Computed values

stannite Ag2CdGeSe4 (I-42m)
functional: HSE06 with spin-orbit coupling where it matters, over all directions
mean electron effective mass: 0.11 electron masses

Mg6WN8Se (Pm)
functional: r2SCAN
net magnetic moment: 0.00 μB per atom

Nb4V2Si5 (Ibam)
functional: linear response in r²SCAN
electron-phonon coupling λ: 0.57

β-Ti3Au (Pm-3n)
functional: G0W0 from r²SCAN
lifetime of electrons at 2 eV by G0W0: 3.4 fs
inelastic mean free path of electrons at 2 eV by G0W0: 0.8 nm
inelastic mean free path of electrons at 5 eV by G0W0: 0.4 nm
lifetime of holes at 2 eV by G0W0: 2.1 fs
inelastic mean free path of holes at 2 eV by G0W0: 0.8 nm

alpha-titanium monoxide (C2/m)
functional: r2SCAN
formation energy: -2.75 eV per atom
measured: formation enthalpy -542.6 kJ/mol (298 K, Kubaschewski thermochemical tables)

cubic Hf3N4 (I-43d)
functional: HSE06
theoretical band gap: 1.95 eV
measured: band gap 2.05 eV (soft X-ray absorption and emission spectroscopy)

Mg2SCl2 (P-3m1)
functional: r2SCAN
net magnetic moment: 0.00 μB per atom

rubidium platinum oxide RbPt4O8 (R-3m)
functional: HSE06
formation energy: -0.57 eV per atom